First-principles data

1. zinc-blende cadmium sulphide in F-43m, cubic, +1.5% biaxial strain in (110), no Poisson relaxation: GW (G0W0 from PBE) calculated band gap 1.81 eV [experiment: unstrained CdS (sphalerite, F-43m): band gap = 2.42 eV (298 K)]
2. La2GeBr2, two-dimensional crystal: HSE06@PBE calculated band gap 0.78 eV
3. WMo3Se2Te6 in P3m1, trigonal: HSE06@PBE (remark: doubtful: the step to a band edge, which was taken from another method's bands, may not hold here) calculated band gap 1.02 eV
4. TaNbO5 in Pm, monoclinic, uniaxially strained by -2.25% along [100], zero transverse strain: DFT (PBE) calculated band gap 1.79 eV
5. Cd3SeTe2 in P63mc: HSE06@PBE calculated band gap 1.06 eV
6. W2B in I4/mcm: SCAN calculated band gap 0.00 eV [experiment: band gap = 0 eV (a metal, no gap)]
7. GaAuSb in P4/nmm, tetragonal: DFT-LDA calculated band gap 0.00 eV
8. GeF2 (germanium difluoride) in Pnma, orthorhombic, +3% isotropic strain within the (010) plane: PBEsol+D3(BJ) calculated band gap 4.06 eV
9. WMo3O12 in Pm, monoclinic: revPBE calculated band gap 1.16 eV
10. ScIn2AlO6 in R3, rhombohedral: HSE03 calculated band gap 4.10 eV
11. KCs3BrICl2 in P4/mmm, tetragonal, [001]–[100] shear strain: +1.5%: HSE06@PBE calculated band gap 5.12 eV
12. Fe3Co2Ni7 in P-4m2, tetragonal, +2.4% isotropic strain within the (001) plane: DFT (PBEsol) calculated band gap 0.00 eV
13. SiC (silicon carbide) in P3m1, trigonal, under uniaxial strain of +2% in the [0001] direction: GW (G0W0 from PBE) calculated band gap 2.50 eV [experiment: unstrained SiC (phase not stated): band gap = 2.3 eV (298 K, one of two polymorphs)]
14. Hg4PbSiP4 in Amm2, at 2 GPa: DFT (PBEsol) calculated band gap 0.00 eV
15. In3AlP2As2 in Cm, monoclinic, fixed Ga3AlP2As2 cell: DFT (PBEsol) calculated band gap 1.09 eV
16. MgAlSi in P4/nmm, tetragonal: DFT (PBE) calculated band gap 0.00 eV